We ran PBEsol on Sc3Ag3VTe8 (space group R-3m, #166) and found that its volume is 26.3 Å3/atom.
When Ti3Pd5 (space group P4/mmm) (+1.2% uniaxial strain along [100]) is calculated with r2SCAN, the volume is 15.4 Å3/atom.
We ran LDA on C18H18Br2N2O2 (space group P-1, #2) (at 2 GPa) and found that its volume is 8.4 Å3/atom. Measurements on C18H18Br2N2O2 (P-1) at ambient pressure find a volume of 10.70 Å³/atom (296 K, diffraction).
We ran PET-OMat-S (machine-learned potential) on MgTaCo2 (space group Fm-3m, #225) and found that its volume is 13.7 Å3/atom.
We ran rVV10 on SrBi4O6Br2 (space group I4/mmm, #139) and found that its volume is 19.8 Å3/atom.
We ran r2SCAN on RuCo2CuAl4 (space group I4/mmm) (-1.5% biaxial strain in the (001) plane) and found that its volume is 12.0 Å3/atom.
When C8H6N2O2S4 (space group P-1) (at 6 GPa) is calculated with rVV10, the volume is 9.9 Å3/atom. Experimentally, C8H6N2O2S4 (P-1) at ambient pressure has a volume of 12.81 Å³/atom (298 K, diffraction).
When In2Ga5P5Sb2 (space group R3m, #160) (at 1.5 GPa) is calculated with PET-OMAD-S (machine-learned potential), the volume is 23.3 Å3/atom.
When LaFBr2 (space group R3m, #160) is calculated with SevenNet-0+D3(BJ) (machine-learned potential), the volume is 26.3 Å3/atom.
We ran r2SCAN+SOC on CaRuC (space group P4/nmm, #129) (at 1.5 GPa) and found that its volume is 18.5 Å3/atom.
We ran PBEsol on Sn (tin) (space group Cmcm, #63) and found that its volume is 27.0 Å3/atom. In the lab, Sn (I41/amd) shows a volume of 27.05 Å³/atom (diffraction).
When Mg5CuIn (space group P4/mmm, #123) is calculated with rSCAN, the volume is 20.8 Å3/atom.